rVV10 run on perovskite TbMnO3 (remark: without LO-TO splitting) finished: highest Γ-point phonon frequency = 613 cm-1 [measured: highest zone-centre phonon 644.4 cm⁻¹ (orthorhombic perovskite, single crystal, 300 K, far-infrared reflectivity)]
DFT (r2SCAN) run on antifluorite Mg2Sn [Fm-3m] finished: elastic constant C33 = 89.4 GPa, elastic constant C44 = 40.3 GPa, elastic constant C66 = 40.3 GPa [measured: C44 36.6 GPa]
BLYP run on RbY(TeO3)2 [Pnma, orthorhombic] finished: volume per atom = 21 Å3/atom [measured: volume 17.90 Å³/atom (298 K, diffraction)]
revPBE+D3 run on cubic EuF2 finished: G_iso = 28.1 GPa, polycrystalline elastic modulus E = 73.2 GPa, orientation-averaged Poisson's ratio = 0.305, elastic constant C11 = 107 GPa, elastic constant C12 = 40.3 GPa, elastic constant C13 = 40.3 GPa [measured: shear modulus 30.81 GPa (fluorite, 300 K, Hill average, ultrasonic pulse), Poisson's ratio 0.294 (fluorite, 300 K, Hill average, ultrasonic pulse), C11 121.6 GPa (fluorite, single crystal, 77 K, ultrasonic), C12 43.4 GPa (fluorite, single crystal, 300 K, ultrasonic)]
DFT (r2SCAN) run on K2B4O7 [P-1, triclinic] finished: volume per atom = 12 Å3/atom [measured: volume 11.92 Å³/atom (diffraction)]
revTPSS run on CeCo3B2 [P6/mmm, hexagonal] finished: longitudinal sound velocity = 6.81 km s⁻¹, transverse sound velocity v_t = 3.84 km s⁻¹, Debye characteristic temperature = 575 K [measured: Debye temperature 505 K (calorimetric, T^3 term of low-temperature specific heat)]
r²SCAN+D3 run on altaite (PbTe) finished: G_iso = 27.5 GPa, polycrystalline elastic modulus E = 68.1 GPa, orientation-averaged Poisson's ratio = 0.239, elastic constant C11 = 123 GPa, elastic constant C12 = 3.9 GPa, elastic constant C13 = 3.9 GPa [measured: shear modulus 23.1 GPa, Young's modulus 56.9 GPa, Poisson's ratio 0.28 (300 K, ultrasonic pulse-echo), C11 107.95 GPa (single crystal, 303.2 K), C12 7.64 GPa (altaite, 298 K)]
r²SCAN0 run on Rb2CuCl4 [Cmce] finished: volume per atom = 29 Å3/atom [measured: volume 28.70 Å³/atom (diffraction)]
DFT-PBEsol run on BaY2ZnO5 [Pnma] finished: volume per atom = 14 Å3/atom [measured: volume 13.81 Å³/atom (diffraction)]
revPBE run on perovskite PrScO3 finished: lattice constant a = 5.883 angstrom, unit-cell parameter b = 8.172 angstrom, unit-cell edge length c = 5.675 angstrom [measured: a = 5.78, b = 8.025, c = 5.608 Å (diffraction, on the paper's own axes)]
optB88-vdW run on SiB6 [Pm-3m, cubic] (remark: from a calculation that gave no moduli) finished: elastic constant C11 = 400 GPa, elastic constant C12 = 23.2 GPa, elastic constant C13 = 23.2 GPa, elastic constant C33 = 400 GPa, elastic constant C44 = -6.1 GPa, elastic constant C66 = -6.1 GPa
PET-OMATPES (a learned potential that was trained on r²SCAN), at its own relaxed structure and not DFT's run on C14 HfAl2 [P63/mmc, hexagonal] finished: heat of formation = -0.5 eV atom⁻¹
DD-RSH-CAM with spin-orbit coupling run on Ruddlesden–Popper Sr3Ti2O7, r²SCAN-relaxed geometry finished: theoretical band gap = 4.6 eV [measured: band gap 3.44 eV (powder, 295 K, diffuse reflectance)]
LAK run on full-Heusler Ni2HfSn [Fm-3m, cubic] finished: lattice constant a = 6.314 angstrom [measured: a = 6.237 Å (AlCu2Mn type, powder)]
DFT-PBEsol run on nine-layer rhombohedral BaRuO3 finished: volume per atom = 13 Å3/atom [measured: volume 13.78 Å³/atom (diffraction)]
MS2 run on CoP3 skutterudite finished: lattice constant a = 7.699 angstrom [measured: a = 7.707 Å]